Simulation summary

Formula	Symmetry	System	Method	Remark	Result	experiment
FrK3Cl4	Cmmm, orthorhombic	-	HSE06+BSE	-	electron–hole binding energy of the lowest direct excitonic state 0.995 eV; excitation energy of the lowest-lying bright excitonic state 4.925 eV; 589 nm refractive index with excitonic contributions included 1.710	-
Cs2La2SSe3	P3m1, trigonal	-	G0W0+BSE	doubtful	electron–hole binding energy of the lowest direct excitonic state 0.447 eV; 589 nm refractive index with excitonic contributions included 2.372	-
HfZrO4	Cmmm	-	HSE06+BSE	-	electron–hole binding energy of the lowest direct excitonic state 0.437 eV; 589 nm refractive index with excitonic contributions included 2.210	-
SrCd2C3N6	C2/m	-	HSE06+BSE	-	electron–hole binding energy of the lowest direct excitonic state 0.839 eV; excitation energy of the lowest-lying bright excitonic state 3.123 eV; 589 nm refractive index with excitonic contributions included 2.072	-
LiO	P42/mnm	-	HSE06+BSE	-	electron–hole binding energy of the lowest direct excitonic state 3.943 eV; excitation energy of the lowest-lying bright excitonic state 4.886 eV	-
GaPO4	I-4	+1% uniaxial strain along [110]	HSE06+BSE	-	electron–hole binding energy of the lowest direct excitonic state 1.412 eV; excitation energy of the lowest-lying bright excitonic state 6.118 eV; 589 nm refractive index with excitonic contributions included 1.605	unstrained GaPO4 (quartz type, P3121): refractive index 1.603 (at 589 nm)
α-N	Pa-3, cubic	4.5 GPa	HSE06+BSE	-	electron–hole binding energy of the lowest direct excitonic state 4.921 eV; 589 nm refractive index with excitonic contributions included 1.514	N2 (Pa-3): refractive index 1.252 (film, at 670 nm, 19 K, two-angle laser interferometry)
NaInW2O8	P-3m1, trigonal	-	G0W0+BSE	-	electron–hole binding energy of the lowest direct excitonic state 2.117 eV; excitation energy of the lowest-lying bright excitonic state 4.781 eV; 589 nm refractive index with excitonic contributions included 1.815	-
elpasolite K2NaInF6	-	-	G0W0+BSE	-	electron–hole binding energy of the lowest direct excitonic state 2.203 eV; excitation energy of the lowest-lying bright excitonic state 7.906 eV; 589 nm refractive index with excitonic contributions included 1.421	-
KNa2BiBr6	R3, rhombohedral	(0001)-plane biaxial strain: +1.6%	HSE06+BSE	-	electron–hole binding energy of the lowest direct excitonic state 1.258 eV; excitation energy of the lowest-lying bright excitonic state 3.352 eV; 589 nm refractive index with excitonic contributions included 2.132	-
ScZrTaO6	P42nm	+2.4% biaxial strain in the (001) plane, other dimensions held	HSE06+BSE	-	electron–hole binding energy of the lowest direct excitonic state 0.517 eV; 589 nm refractive index with excitonic contributions included 2.282	-
CO2	R-3m, rhombohedral	6 GPa	G0W0+BSE	-	electron–hole binding energy of the lowest direct excitonic state 4.379 eV; excitation energy of the lowest-lying bright excitonic state 9.855 eV; 589 nm refractive index with excitonic contributions included 1.576	CO2 (solid, Pa-3) at ambient pressure: refractive index 1.41 (at 589 nm)
h-BN	P63/mmc	+2.4% uniaxial strain along [1-100]	G0W0+BSE	-	electron–hole binding energy of the lowest direct excitonic state 0.778 eV; excitation energy of the lowest-lying bright excitonic state 6.016 eV; 589 nm refractive index with excitonic contributions included 2.080	unstrained BN (hexagonal (graphite-like), P63/mmc): refractive index 1.8 (300 K, infrared); unstrained BN (hexagonal, P63/mmc): exciton binding energy 130 meV
Na2PdH6	Fm-3m, cubic	+2% uniaxial deformation along [001]	HSE06+BSE	-	electron–hole binding energy of the lowest direct excitonic state 0.781 eV; excitation energy of the lowest-lying bright excitonic state 4.180 eV; 589 nm refractive index with excitonic contributions included 2.184	-
AgTl2GaF6	P-3m1	-	HSE06+BSE	-	electron–hole binding energy of the lowest direct excitonic state 2.091 eV; 589 nm refractive index with excitonic contributions included 1.828	-
CaNb2O6	C2/m	-	HSE06+BSE	-	electron–hole binding energy of the lowest direct excitonic state 1.218 eV; excitation energy of the lowest-lying bright excitonic state 4.561 eV; 589 nm refractive index with excitonic contributions included 2.071	CaNb2O6 (fersmite, Pbcn): refractive index 2.07 (at 589 nm, least principal value, natural mineral, about 6 wt% rare-earth oxides and 2 wt% TiO2)
Rb2NaInF6	I4/m	+2.4% biaxial strain in the (110) plane	HSE06+BSE	-	electron–hole binding energy of the lowest direct excitonic state 2.178 eV; excitation energy of the lowest-lying bright excitonic state 5.884 eV; 589 nm refractive index with excitonic contributions included 1.514	-
C2Cl4S2	P21/c, monoclinic	6 GPa	G0W0+BSE	-	electron–hole binding energy of the lowest direct excitonic state 1.067 eV; 589 nm refractive index with excitonic contributions included 2.159	-
SiO2	P21/c, monoclinic	-2.4% (001) biaxial strain, out-of-plane dimension fixed	HSE06+BSE	-	electron–hole binding energy of the lowest direct excitonic state 1.220 eV; 589 nm refractive index with excitonic contributions included 1.563	unstrained SiO2 (quartz, P3121): refractive index 1.553 (at 589.3 nm, 293 K); unstrained SiO2 (α-quartz, P3121): exciton binding energy 0.6 eV (single crystal, approximate, absorption edge minus first exciton peak)
RbScO2	P63/mmc	-	HSE06+BSE	-	electron–hole binding energy of the lowest direct excitonic state 0.611 eV; 589 nm refractive index with excitonic contributions included 2.081	-
Na2SiSeO6	R3, rhombohedral	-	G0W0+BSE	-	electron–hole binding energy of the lowest direct excitonic state 1.592 eV; excitation energy of the lowest-lying bright excitonic state 5.302 eV; 589 nm refractive index with excitonic contributions included 1.800	-
monoclinic InTaO4	-	(001)-plane biaxial strain: +1%	HSE06+BSE	-	electron–hole binding energy of the lowest direct excitonic state 0.514 eV; excitation energy of the lowest-lying bright excitonic state 4.984 eV; 589 nm refractive index with excitonic contributions included 2.232	-
Ca2AuO2Cl	R-3m, rhombohedral	in the Ca2AuO2Br lattice	HSE06+BSE	-	electron–hole binding energy of the lowest direct excitonic state 1.110 eV; excitation energy of the lowest-lying bright excitonic state 3.333 eV; 589 nm refractive index with excitonic contributions included 2.136	-
beta-cristobalite-type GeO2	I-42d, tetragonal	(001)-plane biaxial strain: +2%	G0W0+BSE	-	electron–hole binding energy of the lowest direct excitonic state 1.155 eV; excitation energy of the lowest-lying bright excitonic state 5.915 eV; 589 nm refractive index with excitonic contributions included 1.661	unstrained GeO2 (amorphous): refractive index 1.6176 (at 486 nm)
Cs2RbAsF6	Fm-3m, cubic	+1.6% uniaxial deformation along [110]	HSE06+BSE	-	electron–hole binding energy of the lowest direct excitonic state 1.444 eV; excitation energy of the lowest-lying bright excitonic state 4.360 eV; 589 nm refractive index with excitonic contributions included 1.665	-
tialite (Al2TiO5)	-	(100)-plane biaxial strain: +1.5%	HSE06+BSE	-	electron–hole binding energy of the lowest direct excitonic state 0.963 eV; excitation energy of the lowest-lying bright excitonic state 4.033 eV; 589 nm refractive index with excitonic contributions included 2.053	unstrained Al2TiO5 (Cmcm): refractive index 2.06 (at 589 nm, greatest principal value)
AgBF4	Cmcm, orthorhombic	-	HSE06+BSE	-	electron–hole binding energy of the lowest direct excitonic state 3.017 eV	-
SrZn2F6	C2/m, monoclinic	(001)-plane biaxial strain: -1.2%	HSE06+BSE	-	electron–hole binding energy of the lowest direct excitonic state 1.832 eV; excitation energy of the lowest-lying bright excitonic state 5.743 eV; 589 nm refractive index with excitonic contributions included 1.526	-
KPbIrH6	P3m1, trigonal	-	HSE06+BSE	-	electron–hole binding energy of the lowest direct excitonic state 0.517 eV; excitation energy of the lowest-lying bright excitonic state 2.572 eV	-
KTaF6	R-3, rhombohedral	-	HSE06+BSE	-	electron–hole binding energy of the lowest direct excitonic state 4.841 eV; excitation energy of the lowest-lying bright excitonic state 4.565 eV; 589 nm refractive index with excitonic contributions included 1.398	-
Ca4N2ClI	P-6m2, hexagonal	-	G0W0+BSE	-	electron–hole binding energy of the lowest direct excitonic state 0.673 eV; excitation energy of the lowest-lying bright excitonic state 3.300 eV; 589 nm refractive index with excitonic contributions included 2.319	-
C2N2	Pbca	at 4 GPa	HSE06+BSE	-	electron–hole binding energy of the lowest direct excitonic state 2.365 eV; excitation energy of the lowest-lying bright excitonic state 4.339 eV; 589 nm refractive index with excitonic contributions included 1.852	C2N2 (Pbca): refractive index 1.462 (film, at 670 nm, 100 K, two-laser interferometry)